DFT results

In$_2$GeSiO$_7$ (space group Cm) by DFT (r2SCAN) => Hill-averaged shear modulus G$_H$ 58.09 GPa, modulus of elasticity (Hill average) 154.3 GPa
Pd$_2$Na (space group P6$_3$/mmc), under biaxial strain of -2.4% in the (0001) plane by DFT (PBE) => near-Fermi-level density of states (DOS, window half-width ≈ 0.4 eV) 0.600 states/eV per atom, energy difference ΔE with respect to the unstrained lattice 12.57 meV atom⁻¹, half-trace of the in-plane stress tensor (compression negative) -4.648 GPa
4H-Ag (space group P63/mmc) by DFT (PBE) => near-Fermi-level density of states (DOS, window half-width ≈ 0.2 eV) 0.281 states/eV per atom
Ni2AlAs (space group Pmc21), +2% biaxial strain in the (100) plane by DFT (PBEsol) => mean atomic volume 13.2 Å³/atom
Be$_{12}$Pt (space group I4/mmm), +1.5% uniaxial strain parallel to [001] by DFT (PBE) => avg. transverse strain ε$_T$ -0.140 %
K$_2$AgAs (space group P6$_3$/mmc) by PET-MAD-S 1.6 (machine-learned potential) => Hill-averaged shear modulus G$_H$ 11.08 GPa, modulus of elasticity (Hill average) 27.25 GPa, elastic constant C$_{11}$ 50.14 GPa, elastic constant C$_{12}$ 21.24 GPa, elastic constant C$_{13}$ 10.95 GPa, elastic constant C$_{33}$ 11.59 GPa
LuScTa$_2$O$_8$ (space group P2) by MACE-MPA-0+D3(BJ) (machine-learned potential) => bulk modulus K 154 GPa
HfZr2S6 (space group P-3m1), -3% biaxial strain in the (0001) plane by DFT (PBEsol) => energy difference ΔE with respect to the unstrained lattice 21.61 meV atom⁻¹, half-trace of the in-plane stress tensor (compression negative) -4.323 GPa
MoSeTe (space group P6$_3$mc) by PBE+D2 => formation energy per atom -0.42 eV per atom
La2NiAlO6 (space group P4/mmm), at 5 GPa by DFT (PBE) (remark: doubtful) => near-Fermi-level density of states (DOS, window half-width ≈ 0.2 eV) 0.104 states/eV per atom, spin polarization near the Fermi level 2.39 %
Ga$_4$N$_2$PAs (space group P3m1), +0.75% uniaxial strain parallel to [0001] by DFT (r2SCAN) => near-Fermi-level density of states (DOS, window half-width ≈ 0.2 eV) 0.065 states/eV per atom
1T-HfS$_2$ by PET-OMat-S+D3(BJ) (machine-learned potential) => mean atomic volume 21.5 Å³/atom
In$_2$Ga$_2$P$_3$Sb (space group Cmm2), Ima2 configuration by DFT (PBE) (remark: doubtful: it includes the strain energy of another functional's geometry) => formation energy per atom -0.21 eV per atom
HfWTi$_2$O$_8$ (space group C222) by DFT (PBEsol) => longest Ti–X distance (X = first-shell neighbor) 2.037 angstrom
ordered Ga$_{0.5}$Al$_{1.5}$O$_3$ (space group R3), [11$\bar{2}$0]–[1$\bar{1}$00] shear strain: +1.5% by HSE06@PBE (remark: doubtful: the step to a band edge, which was taken from another method's bands, may not hold here) => theoretical band gap 6.65 eV; vs lab value: Ga0.5Al1.5O3 (alloy, R-3c): band gap 7.88 eV (film, XPS energy-loss onset)
NbSn$_3$S$_8$, freestanding sheet by WC => work function Φ 5.94 eV